First-principles data

We ran HSE06@PBE on Al1 In5 P6 [P-4m2, no. 115] (at 6 GPa) and found that its computed direct band gap is 2.142 eV.
We ran SevenNet-0 (machine-learned potential) on tetragonal NaNbO3 [P4/mbm] and found that its E_form is -2.44 eV atom⁻¹. When NaNbO3 (orthorhombic perovskite, Pbcm) is measured, the formation enthalpy is -1299 kJ/mol (powder, 298 K, oxide melt solution calorimetry with thermochemical cycle).
When Ge1 Ni8 Si7 [Cm, no. 8] (+0.8% biaxial strain in the (001) plane) is calculated with PET-OMAD-S (machine-learned potential), the ΔE vs. the undeformed cell is 0.954 meV atom⁻¹ and the mean in-plane stress σ_∥ (positive = tensile) is 1.586 GPa.
When Hf2 O8 Ti1 W1 [Pm, no. 6] (-2.4% biaxial strain in the (001) plane, other dimensions held) is calculated with revPBE, the electronic DOS in a window of about ±0.4 eV centered on the Fermi energy is 0.331 states/eV per atom, the spin polarisation near the Fermi level is 17.13 % and the largest on-site spin moment is 0.214 μB.
We ran PET-OMAD-S (machine-learned potential) on Al1 As2 In2 Sb1 [Imm2, no. 44] and found that its lowest optical phonon frequency at Γ (imaginary shown as negative) is 48.03 1/cm.
When C1 Mo1 N1 Zr1 [P3m1, no. 156] (+3% shear strain between [0001] and [11-20]) is calculated with MACE-MPA-0 (machine-learned potential), the ΔE vs. the undeformed cell is 2.618 meV atom⁻¹ and the shear stress τ is 2.361 GPa.
We ran DFT-LDA on half-Heusler ScNiSb [F-43m] (remark: doubtful: the gap is so narrow that the bands may be inverted) and found that its direction-averaged hole mass m_h (harmonic mean) is 0.355 mₑ.
When GaP [R-3m] (+1.5% biaxial strain in the (0001) plane) is calculated with DFT (PBEsol), the lowest optical phonon frequency at Γ (imaginary shown as negative) is 68.26 1/cm.